DFT results

## Ca3NSb [Pm-3m]
HSE06@PBE results
computed electronic band gap: 1.33 eV

## tetragonal AgAlSnSe$_{4}$ [I$\bar{4}$, #82]
r2SCAN+D3(BJ)-ATM+SOC results
computed electronic band gap: 1.50 eV
experimental value: AgAlSnSe4 (tetragonal): band gap = 1.85 eV

## tetragonal In$_{2}$AsBi [I$\bar{4}$2d, #122]
GAM results
computed electronic band gap: 0.00 eV

## orthorhombic Be$_{2}$PN$_{3}$ [Cmc2$_{1}$, #36], 10 GPa
r2SCAN results
computed electronic band gap: 5.51 eV

## orthorhombic K$_{2}$PdSe$_{2}$ [Immm, #71]
LDA results
computed electronic band gap: 0.67 eV

## VSnS2Se2 [P-3m1], -1% biaxial strain in the (0001) plane
LDA results
computed electronic band gap: 0.00 eV

## rhombohedral Cd$_{2}$Zn$_{3}$Al [R$\bar{3}$m, #166]
HSE06 results
computed electronic band gap: 0.00 eV

## orthorhombic In$_{2}$Al$_{2}$As$_{3}$Bi [Pmm2, #25]
PBEsol results
computed electronic band gap: 0.00 eV

## TaNbMn [Ima2]
HSE06 results
computed electronic band gap: 0.00 eV

## wurtzite-kesterite Cu$_{2}$ZnSiS$_{4}$, (100) in-plane biaxial strain of +2.4%
PBEsol results
computed electronic band gap: 1.49 eV
experimental value: unstrained Cu2ZnSiS4 (orthorhombic, wurtzite-derived, Pmn21): band gap = 3.25 eV

## tetragonal W$_{4}$Cu [I4/m, #87]
r2SCAN+SOC results
computed electronic band gap: 0.00 eV

## Sr3La2O5Te [P4/mmm]
GW (G0W0 from HSE06) results
computed electronic band gap: 2.32 eV

## monoclinic Au$_{2}$ZnSnS$_{3}$Te [Cm, #8]
r2SCAN results
computed electronic band gap: 0.00 eV

## orthorhombic VW$_{2}$CN$_{2}$ [Amm2, #38], cell parameters taken from NbW$_{2}$CN$_{2}$
HSE06 results
computed electronic band gap: 0.00 eV

## monoclinic Ga$_{4}$Se$_{3}$S$_{2}$ [C2/m, #12]
r2SCAN results
computed electronic band gap: 0.00 eV

## tetragonal SrCu$_{2}$O$_{2}$ [I4$_{1}$/amd, #141], ε_[001] = +1%, uniaxial
optB86b-vdW results
computed electronic band gap: 1.82 eV
experimental value: unstrained SrCu2O2 (I41/amd): band gap = 3.3 eV

## Sn2S3 [C2/m]
HSE06+D3(BJ) results
computed electronic band gap: 0.00 eV
experimental value: Sn2S3 (Pnma): band gap = 1.15 eV (powder, optical measurement)

## half-Heusler ScPtSb
TPSSh results
computed electronic band gap: 0.95 eV

## ScTi5 [P-62m], on the lattice of ScHf5
PBEsol results
computed electronic band gap: 0.00 eV

## monoclinic CaPtAs$_{2}$O$_{8}$ [C2/m, #12], (001) in-plane biaxial strain of +1%
vdW-DF3-opt1 results
computed electronic band gap: 1.41 eV

## orthorhombic MgPb$_{2}$SSe$_{2}$ [Cmc2$_{1}$, #36]
HLE17 results
computed electronic band gap: 1.93 eV

## orthorhombic HfPdCuIn [Imm2, #44]
HSE06 results
computed electronic band gap: 0.00 eV

## rhombohedral Lu$_{2}$C$_{3}$N$_{6}$ [R32, #155]
HSE06 results
computed electronic band gap: 4.96 eV

## rhombohedral Al$_{4}$PAs$_{2}$Sb [R3m, #160], 3 GPa
HSE06 results
computed electronic band gap: 0.92 eV

## tetragonal Li$_{3}$BiS$_{4}$ [I$\bar{4}$2m, #121]
HSE06 results
computed electronic band gap: 2.11 eV

## monoclinic AgPb$_{2}$Br$_{5}$ [C2/c, #15], 1 GPa
PBEsol results
computed electronic band gap: 1.74 eV

## monoclinic ordered SiS$_{0.5}$Te$_{1.5}$ [Cm, #8]
HSE06+D3 results
computed electronic band gap: 1.65 eV

## YNiB2 [Amm2], +1.5% uniaxial strain along [100]
HSEsol results
computed electronic band gap: 0.00 eV

## orthorhombic LiHSe [Amm2, #38]
r2SCAN+rVV10 results
computed electronic band gap: 2.22 eV

## monoclinic MgYNi$_{2}$Ga$_{2}$ [C2/m, #12]
PBEsol results
computed electronic band gap: 0.00 eV

## orthorhombic BaPtInSn$_{2}$ [Imm2, #44], (001) in-plane biaxial strain of +1.6%
optB88-vdW results
computed electronic band gap: 0.00 eV

## monoclinic BaPd$_{2}$Sn$_{2}$ [C2/m, #12], uniaxial ε_[100] = +2.4%, ε$_{⊥}$ = 0
r2SCAN results
computed electronic band gap: 0.00 eV